monoclinic Pd<sub>2</sub>Ni<sub>2</sub>GeSi<sub>3</sub> (space group Pm), biaxially strained by -1.5% in the (001) plane / PET-OMat-S (machine-learned potential) / energy relative to the unstrained cell 4.150 meV/atom / mean in-plane stress, positive in tension -3.097 GPa
hexagonal ordered In<sub>0.5</sub>Ga<sub>0.5</sub>S (space group P-6m2) / r²SCAN+D4 / mean electron mass 0.19 m_e
cubic NiFe (space group Pm-3m) / SevenNet-l3i5 (machine-learned potential) / volume 11.3 Å³/atom; vs experiment: NiFe (P4/mmm): volume = 11.49 Å³/atom (diffraction)
SrVBi2 (space group I4/mmm) / DFT-r2SCAN / net moment 0.75 μB/atom
rhombohedral Pb<sub>2</sub>CGe (space group R3m), under +5.4% shear between [0001] and [1-100] / DFT-PBEsol / calculated band gap 0.00 eV
rhombohedral dibismuth tritelluride (space group R-3m), biaxially strained by -1.5% in the (0001) plane / DFT-PBEsol (remark: doubtful: the gap is so narrow that the bands may be inverted) / hole mass (harmonic mean over directions) 0.058 m_e; vs experiment: unstrained Bi2Te3 (R-3m): hole mass = 0.21 m_e (300 K)
tetragonal SrFe<sub>2</sub>PbO<sub>6</sub> (space group P4/mmm) / MACE-MPA-0 (machine-learned potential) / bulk modulus 164 GPa
Ni4GeSi3 (space group Pm), -2.4% biaxial strain in the (001) plane / DFT-PBEsol / longest distance from Ni to its first shell of neighbours 2.776 Å / strain normal to the (001) plane 2.787 %
WS2 (space group P63/mmc), +1% uniaxial strain along [11-20] / PBE+D3(BJ) / volume 17.5 Å³/atom; vs experiment: unstrained WS2 (P63/mmc): volume = 17.68 Å³/atom (diffraction)
orthorhombic barium copper tin selenide (space group Ama2), biaxially strained by -2.4% in the (100) plane / DFT-PBE (remark: doubtful) / strain normal to the (100) plane 1.655 %
tetragonal LuNi<sub>4</sub>P<sub>2</sub> (space group P4<sub>2</sub>/mnm), biaxially strained by +0.75% in the (100) plane / DFT-PBEsol / lattice constant c 3.572 Å / density 9.108 g/cm³ / mean distance to the nearest neighbour 2.330 Å / shortest distance from Lu to its first shell of neighbours 2.744 Å / longest distance from Lu to its first shell of neighbours 3.119 Å / strain normal to the (100) plane -0.781 %; vs experiment: unstrained LuNi4P2 (P42/mnm): a = 7.047, c = 3.583 Å (polycrystal, powder X-ray diffraction)
L10 NiPt / LAK (remark: doubtful: it includes the strain energy of another functional's geometry) / energy of formation -0.20 eV/atom; vs experiment: Pt0.5Ni0.5 (alloy, Fm-3m): formation enthalpy = -9.264 kJ/mol, or -0.09601 eV/atom (298 K, solid solution, from solid Pt and Ni)